First-principles data

When delafossite PdCoO2 (R-3m) is calculated with LDA (VWN), the average DOS within approximately ±0.4 eV of the Fermi level is 0.375 states/eV per atom.

When a neutral Fe vacancy in Sr3Fe2GaO9 (P-3m1) (45-atom cell) is calculated with DFT (r2SCAN), the average outward displacement of the defect's nearest neighbors is 0.205 Å and the largest displacement of a host atom is 0.219 Å.

When a neutral Co vacancy in CeCo2P2 (I4/mmm) (25-atom cell, from the pure elements) is calculated with DFT (r2SCAN) (remark: doubtful: it includes the strain energy of another functional's geometry), the defect formation enthalpy ΔHf is 0.86 eV.

When Ti₄CoAg₃ (P4/mmm) is calculated with DFT (r2SCAN), the average DOS within approximately ±0.4 eV of the Fermi level is 0.921 states/eV per atom, the degree of spin polarisation around EF is 25.08 % and the largest local spin magnetic moment μ_spin is 1.332 Bohr magnetons.

We ran DFT (r2SCAN) on tetragonal perovskite KMnF₃ (I4/mcm) and found that its computed width of the largest electronic gap close to EF is 3.396 eV and its computed energy gap between occupied and unoccupied states is 3.396 eV.

We ran DFT (PBEsol) on a Mg_{Al}× center in Mg₃AlB₈ (P6/mmm) (48-atom cell) and found that its average DOS within approximately ±0.4 eV of the Fermi level is 0.205 states/eV per atom.

We ran DFT (r2SCAN) on a Li_{Te} center in β-TeO₃ (1 in 8) and found that its a-axis length is 4.931 Å, its length of lattice vector c is 13.21 Å, its average of the 6 shortest interatomic distances from the doping site is 1.996 Å and its relative change in mean atomic volume is 0.439 %.

We ran DFT (PBEsol) on a Vac_{Sb}× center (4-fold site) in Nb₄Co₅Sb₅ (I4̄) (28-atom cell, from the pure elements) (remark: doubtful) and found that its defect formation enthalpy ΔHf is 5.57 eV.

We ran HSE06+D3(BJ) on GaSe (Cm) and found that its K0 is 37 GPa. In experiments on GaSe (P-6m2), the bulk modulus is 28.6 GPa (the Reuss average, which is a lower bound, from measured elastic constants).

When In₃Bi₂SbS₆ (Cm) is calculated with DFT-LDA, the volume per atom is 24.7 Å3/atom.

We ran optB86b-vdW on a (010)-oriented surface of SnTiO₃ (P2₁/m) (7.5 Å film) (remark: doubtful: it includes the strain energy of another functional's geometry) and found that its surface energy is 0.61 J m⁻².

We ran hybrid DFT (HSE06) on Ta₂Mo₄C₅ (P1) (remark: doubtful: it includes the strain energy of another functional's geometry) and found that its excess enthalpy over a mechanical mixture of C2/m Mo₆C₅ and C2/m Ta₆C₅ is -18.98 meV atom⁻¹.

We ran hybrid DFT (HSE06) on CaCu2Ge (P63/mmc) and found that its computed band-gap energy is 0.00 eV.

We ran rev-vdW-DF2 on a (010)-oriented surface of CsPdBr₃ (C2/m) (21.4 Å film) and found that its computed band-gap energy is 1.25 eV.

We ran EAM (force field) on Ta2Ni3PdAu2 (C222) and found that its volume per atom is 14.8 Å3/atom.

We ran hybrid DFT (HSE06) on a Vac_{Ta}× center in TaSi₃C₄ (Amm2) (32-atom cell) and found that its average DOS within approximately ±0.4 eV of the Fermi level is 0.059 states/eV per atom.